With LDA, we obtain for Ni3CdN (Pm-3m) a density of states within about 0.2 eV of the Fermi level of 0.638 states/eV per atom. Experiment gives unstrained PtCu3 (ordered L1_2, Pm-3m) a band gap of 0 eV (metallic, no gap). Calculations on PtCu3 (Pm-3m) (+1.5% biaxial strain in the (111) plane) with LDA yield a calculated band gap of 0.00 eV. With PET-OMAD-S (machine-learned potential), we obtain for ScTi3N4 (Pm-3m) a volume of 9.7 Å³/atom. Calculations on ScYAl2N4 (R3m) with GGA-PBEsol yield a lowest optical phonon at the zone centre (negative if imaginary) of 130.1 cm⁻¹, a mean lattice thermal conductivity at 300 K of 7.629 W/(m K), a lattice thermal conductivity across the c axis at 300 K of 8.210 W/(m K) and a mean lattice thermal conductivity at 300 K with a single isotope of each element of 7.631 W/(m K). In the lab, AlSb (zincblende, F-43m) at ambient pressure shows a bulk modulus of 58.2 GPa. Calculations on AlSb (F-43m) (at 6 GPa) with PET-OMAD-S (machine-learned potential) yield a bulk modulus of 78 GPa. Experiment gives ZnS (P63mc) a bulk modulus of 80 GPa (energy-dispersive x-ray diffraction in a diamond anvil cell). With PET-OMAD-S (machine-learned potential), we obtain for wurtzite zinc(II) sulfide (P63mc) (from an initial WZ structure) a bulk modulus of 75 GPa. Experiment gives CdS (F-43m) a volume of 24.81 Å³/atom (diffraction). Calculations on zinc-blende CdS (F-43m) with PET-MAD-S 1.6 (machine-learned potential) yield a volume of 25.4 Å³/atom. Calculations on Ga2AlN3 (P3m1) (+1% biaxial strain in the (0001) plane) with MACE-MPA-0+D3(BJ) (machine-learned potential) yield an energy relative to the unstrained cell of 2.831 meV/atom and a mean in-plane stress, positive in tension of 4.018 GPa. Calculations on sodium yttrium sulfide (NaYS2) (R-3m) with PET-OMAD-S (machine-learned potential) yield a bulk modulus of 47 GPa. With r²SCAN, we obtain for B20 PtAl (P213) a density of states within about 0.2 eV of the Fermi level of 0.157 states/eV per atom. With GGA-PBEsol, we obtain for CsCl-type YZn (under biaxial strain of +2% in the (001) plane) a density of 5.754 g/cm³, a mean distance to the nearest neighbour of 3.071 Å, a shortest distance from Y to its first shell of neighbours of 3.071 Å and a longest distance from Y to its first shell of neighbours of 3.071 Å. Calculations on cubic mercury(II) fluoride (-0.8% axial strain in the [111] direction) with GGA-PBEsol yield an energy relative to the unstrained cell of -0.040 meV/atom and a uniaxial stress, positive in tension of -0.234 GPa. When GaP (F-43m) is measured, the thermal conductivity is 0.77 W/(cm K) (300 K, n-type). With PET-MAD-S 1.6 (machine-learned potential), we obtain for zinc-blende GaP (F-43m) (at 0.5 GPa) a mean lattice thermal conductivity at 300 K of 100.4 W/(m K) and a mean lattice thermal conductivity at 300 K with a single isotope of each element of 110.5 W/(m K). Calculations on GaAl2P2As (P3m1) (+3% (0001) biaxial strain, out-of-plane dimension fixed) with GGA-PBEsol yield an electron effective mass of 0.12 m_e. Calculations on AlBN2 (P-4m2) (under biaxial strain of +1.5% in the (001) plane) with LDA yield a volume of 8.1 Å³/atom. With LDA, we obtain for BeTe (F-43m) (at 4 GPa) a Poisson's ratio (Hill average) of 0.257, a longitudinal speed of sound in a polycrystal of 5.045 km/s, a transverse speed of sound in a polycrystal of 2.886 km/s and an elastic Debye temperature of 350.0 K.